Calculated properties

Crystal  Symmetry  System  Functional  Remark  Result  measured
Ca8N2P2SeTe  Amm2  -  PBEsol  without LO-TO splitting  highest-frequency Γ mode without LO–TO splitting 512 cm⁻¹  -
ZrRhPdCu  Pmmm  -  r2SCAN  -  density of states within about 0.2 eV of the Fermi energy 0.209 states/eV per atom; mean Fermi speed 3.982 10⁵ m/s; polarization-averaged intraband plasma energy 2.889 eV; ρ0λ averaged over transport directions 36.01 10⁻¹⁶ Ω m²  -
F6NaTa  P42/mcm  -  BLYP  doubtful: it includes the strain energy of another functional's geometry  ΔEf -3.27 eV per atom  -
Cu2S2Se2SiZn  Fmm2  -  HSE06  -  computed energy band gap 1.99 eV  -
TiNi2Sn  Fm-3m  -  r2SCAN  -  V/N 14.0 Å^3/atom  volume 14.11 Å³/atom (diffraction)
S2Se4Sn3  Cm  +1% isotropic strain within the (001) plane  HSE06+D3(BJ)  -  computed energy band gap 1.47 eV  -
Ge3Mn2Pd2SiSr2  C2  -  r2SCAN  -  net spin moment 0.72 μB per atom  -
NbRhCo3Ni  R3m  -  PBEsol  -  computed energy band gap 0.00 eV  -
ScIn3GaN5  R3m  -  HISS  -  compression modulus 166 GPa  -
antiperovskite Mg3NSb  -  at 10 GPa  PBEsol  doubtful  direction-averaged optical dielectric constant 15.44; polarization-averaged long-wavelength refractive index 3.929  -
CdSe2Te2Zn3  R3m  +1.5% [11-20] uniaxial strain  Stillinger-Weber (force field)  -  V/N 26.8 Å^3/atom  -
As4CuWZn2  I-42m  -  r2SCAN+SOC  -  density of states within about 0.2 eV of the Fermi energy 0.497 states/eV per atom  -
chalcopyrite CdGeP2  I-42d  -  LDA  -  ΔEf -0.10 eV per atom  formation enthalpy -97.2 kJ/mol
Mg2AsP7  P1  -1% biaxial strain in the (001) plane  LDA  -  computed lowest direct band-gap energy E_dir 0.360 eV  -
Co3CuNb2  R-3m  -  PBEsol  without LO-TO splitting  highest-frequency Γ mode without LO–TO splitting 388 cm⁻¹  -
Hf2Pt2S2SeTe5  Cm  -  LDA  doubtful: it includes the strain energy of another functional's geometry  ΔEf -0.69 eV per atom  -
C3NNb4  Cmmm  -  HSE06  doubtful: it includes the strain energy of another functional's geometry  ΔEf -0.81 eV per atom  -
TaTe4  P4/mcc  +2.25% shear strain between [110] and [001]  HSE06  -  computed energy band gap 0.00 eV  unstrained TaTe4 (P4/mcc): band gap 0 eV (metallic, no gap)
Ge4Hf3Sb4Zr  I4mm  -  PBEsol  -  speed of sound (longitudinal, polycrystalline) 4.766 km/s; polycrystalline transverse sound velocity 2.890 km/s; θD from the mean sound velocity 348.6 K  -
CdHgS2  P3m1  SL with (m, n) = (1, 1)  AFQMC  -  E_coh 2.438 eV per atom  -
As6GaIn5  P31m  -  HSE06  -  computed energy band gap 0.53 eV  -
Si3Sn  R-3m  cell parameters taken from GeSi3  r2SCAN  -  average distance from each atom to its closest neighbor 2.320 Å; ⟨d⟩ from the Sn site to its 4 NNs 2.450 Å  -
A15 GaV3  -  under biaxial strain of +3% in the (001) plane, other dimensions fixed  LDA  -  density of states within about 0.2 eV of the Fermi energy 1.712 states/eV per atom; elastic strain energy 24.90 meV per atom; mean in-plane stress (negative in compression) 10.04 GPa  -
NbNi2Ga  Fm-3m  on the lattice of VNi2Ga  r2SCAN  without LO-TO splitting  highest-frequency Γ mode without LO–TO splitting 247 cm⁻¹  -